Computed values

As measured, ZrB2 (AlB2 type, P6/mmm) at ambient pressure has a resistivity of 9.2 μΩ cm (293 K). As measured, ZrB2 (hexagonal, P6/mmm) at ambient pressure has a resistivity of 9.2 μΩ cm. DFT-PBEsol predicts that AlB2-type zirconium diboride (pressure: 2.5 GPa) has a resistivity from phonons at 300 K (in the basal plane) of 4.324 μΩ cm, a resistivity from phonons at 300 K (along c) of 5.436 μΩ cm, an electron-phonon coupling constant λ of 0.113 and an electrons' mean free path at 300 K of 52.54 nm.

In the lab, unstrained Al (Fm-3m) shows an electron–phonon coupling constant of 0.38 (by McMillan's formula, inverted McMillan formula from Tc and the Debye temperature). In the lab, unstrained Al (fcc, Fm-3m) shows a resistivity of 2.7 μΩ cm (bulk) and a resistivity of 2.65 μΩ cm (300 K). DFT (r2SCAN) predicts that Al (Fm-3m) (+1% uniaxial strain along [001]) has a resistivity from phonons at 300 K (in the basal plane) of 2.167 μΩ cm, a resistivity from phonons at 300 K (along c) of 2.148 μΩ cm, an electron-phonon coupling constant λ of 0.379 and an electrons' mean free path at 300 K of 26.82 nm.

DFT (r2SCAN) gives B2 LuAu ((001)-plane biaxial strain: +1.5%) a resistivity from phonons at 300 K (in the basal plane) of 18.93 μΩ cm, a resistivity from phonons at 300 K (along c) of 19.17 μΩ cm, an electron-phonon coupling constant λ of 0.506 and an electrons' mean free path at 300 K of 6.055 nm.

As measured, YB2 (P6/mmm) has a resistivity of 39 μΩ cm (AlB2 type, single crystal, in the basal plane) and a resistivity of 39 μΩ cm (298 K). DFT (r2SCAN) predicts that AlB2-type yttrium diboride (#191) has a resistivity from phonons at 300 K (in the basal plane) of 14.16 μΩ cm, a resistivity from phonons at 300 K (along c) of 15.65 μΩ cm, an electron-phonon coupling constant λ of 0.413 and an electrons' mean free path at 300 K of 9.730 nm.

DFT-PBEsol gives WMo (P4/nmm) a resistivity from phonons at 300 K (in the basal plane) of 6.209 μΩ cm, a resistivity from phonons at 300 K (along c) of 6.456 μΩ cm, an electron-phonon coupling constant λ of 0.350 and an electrons' mean free path at 300 K of 13.63 nm.

DFT-PBEsol predicts that hexagonal ZrTaC2 (#187) (constrained to the ZrWC2 lattice) has a resistivity from phonons at 300 K (in the basal plane) of 43.31 μΩ cm, a resistivity from phonons at 300 K (along c) of 31.68 μΩ cm, an electron-phonon coupling constant λ of 1.044 and an electrons' mean free path at 300 K of 2.994 nm.

DFT-PBEsol gives HfNbC2 (P4/nmm) (2 + 2 superlattice) (remark: doubtful: the k-mesh, or the interpolation on it, may be too coarse) a resistivity from phonons at 300 K (in the basal plane) of 40.16 μΩ cm, a resistivity from phonons at 300 K (along c) of 26.65 μΩ cm and an electrons' mean free path at 300 K of 4.108 nm.

DFT (r2SCAN) gives hexagonal Au2InSn (#187) (constrained to the Au2AgSn lattice) a resistivity from phonons at 300 K (in the basal plane) of 9.441 μΩ cm, a resistivity from phonons at 300 K (along c) of 15.28 μΩ cm, an electron-phonon coupling constant λ of 0.443 and an electrons' mean free path at 300 K of 11.75 nm.

DFT-PBEsol predicts that hexagonal LaCu2 (#191) ([0001] axis strained by +2.4%, remaining dimensions unchanged) has a resistivity from phonons at 300 K (in the basal plane) of 15.19 μΩ cm, a resistivity from phonons at 300 K (along c) of 27.01 μΩ cm, an electron-phonon coupling constant λ of 0.407 and an electrons' mean free path at 300 K of 6.657 nm.

Measurements on NbB2 (P6/mmm) find a resistivity of 12 μΩ cm (C32, hexagonal), a resistivity of 32 μΩ cm (AlB2 type, 298 K) and an electron–phonon coupling constant of 0.36 (polycrystal, by McMillan's formula, McMillan formula from calorimetric Tc and Debye temperature). DFT (r2SCAN) gives AlB2-type niobium diboride a resistivity from phonons at 300 K (in the basal plane) of 9.853 μΩ cm, a resistivity from phonons at 300 K (along c) of 9.770 μΩ cm, an electron-phonon coupling constant λ of 0.800 and an electrons' mean free path at 300 K of 6.729 nm.

DFT-PBEsol predicts that γ-VH2 (Fm-3m) (-1.5% biaxial strain in the (001) plane) has a resistivity from phonons at 300 K (in the basal plane) of 12.33 μΩ cm, a resistivity from phonons at 300 K (along c) of 10.55 μΩ cm, an electron-phonon coupling constant λ of 0.310 and an electrons' mean free path at 300 K of 6.108 nm.

When Li (Im-3m) is measured, the resistivity is 8.55 μΩ cm (273 K, conductivity). When Li (bcc, Im-3m) is measured, the resistivity is 9.28 μΩ cm (293 K). When Li (phase not stated) is measured, the electron–phonon coupling constant is 0.25 (point-contact (transport-like) lambda, free-electron model, point-contact spectroscopy). DFT-PBEsol gives hcp lithium a resistivity from phonons at 300 K (in the basal plane) of 9.962 μΩ cm, a resistivity from phonons at 300 K (along c) of 10.04 μΩ cm, an electron-phonon coupling constant λ of 0.365 and an electrons' mean free path at 300 K of 10.37 nm.

DFT-PBEsol predicts that hexagonal rhenium diboride (-1% [0001] uniaxial strain) has a resistivity from phonons at 300 K (in the basal plane) of 11.67 μΩ cm, a resistivity from phonons at 300 K (along c) of 2.725 μΩ cm, an electron-phonon coupling constant λ of 0.213 and an electrons' mean free path at 300 K of 18.98 nm.

Experiment gives unstrained NbN (Fm-3m) an electron–phonon coupling constant of 0.906 (by McMillan's formula). Experiment gives unstrained NbN (fcc, Fm-3m) a resistivity of 78 μΩ cm. Experiment gives unstrained NbN (δ, cubic, B1 (rock-salt), Fm-3m) a resistivity of 60 μΩ cm. DFT-PBEsol predicts that δ′-NbN (P63/mmc) (+2.4% biaxial strain in the (0001) plane, other dimensions held) has a resistivity from phonons at 300 K (in the basal plane) of 18.78 μΩ cm, a resistivity from phonons at 300 K (along c) of 14.99 μΩ cm, an electron-phonon coupling constant λ of 0.220 and an electrons' mean free path at 300 K of 12.58 nm.

DFT (r2SCAN) gives D022 niobium trialuminide (remark: doubtful) a resistivity from phonons at 300 K (in the basal plane) of 22.46 μΩ cm, a resistivity from phonons at 300 K (along c) of 20.51 μΩ cm, an electron-phonon coupling constant λ of 0.067 and an electrons' mean free path at 300 K of 49.40 nm.

DFT-PBEsol gives tetragonal NbGa3 (#139) ((001)-plane biaxial strain: -0.75%) a resistivity from phonons at 300 K (in the basal plane) of 22.87 μΩ cm, a resistivity from phonons at 300 K (along c) of 20.79 μΩ cm, an electron-phonon coupling constant λ of 0.111 and an electrons' mean free path at 300 K of 26.56 nm.